ordered SnS1.5Te0.5 (space group #166) by SevenNet-l3i5 (machine-learned potential) → V/N 27.1 Å³ per atom
niobium disulfide (space group #164) by GFN1-xTB (tight binding) → V/N 15.3 Å³ per atom
Ru2CoNi2Si10 (space group #160), at 8 GPa by r²SCAN → V/N 13.0 Å³ per atom
cubic perovskite yttrium orthoaluminate, at 10 GPa by GGA-PBEsol → V/N 9.5 Å³ per atom; vs measured: YAlO3 (P63/mmc) at ambient pressure: volume 12.34 Å³/atom (diffraction)
Sr3Mg2Ni8Sn (space group C2/m) by GGA-PBE → V/N 18.9 Å³ per atom
α-sodium manganese dioxide by GGA-PBEsol (remark: not the ground state) → V/N 10.8 Å³ per atom; vs measured: volume 10.70 Å³/atom (diffraction)
Na4Li2Mn3O6 (space group #15) by PBE+U → V/N 12.7 Å³ per atom
CoCu2 (space group Fm-3m) by TPSS → V/N 13.8 Å³ per atom
rutile GeO2 (space group P42/mnm) by RPBE → V/N 10.2 Å³ per atom; vs measured: volume 9.21 Å³/atom (diffraction)
CoZnTe2 (space group #115), -1.5% biaxial strain in the (001) plane by CHGNet 0.3.0+D3(BJ) (machine-learned potential) → V/N 24.4 Å³ per atom
InPS4 (space group I-4), -1.5% uniaxial strain along [001] by GGA-PBEsol → V/N 23.7 Å³ per atom; vs measured: unstrained InPS4 (I-4): volume 23.87 Å³/atom (diffraction)
KYO2 (space group #166) by MACE-MPA-0 (machine-learned potential) → V/N 16.6 Å³ per atom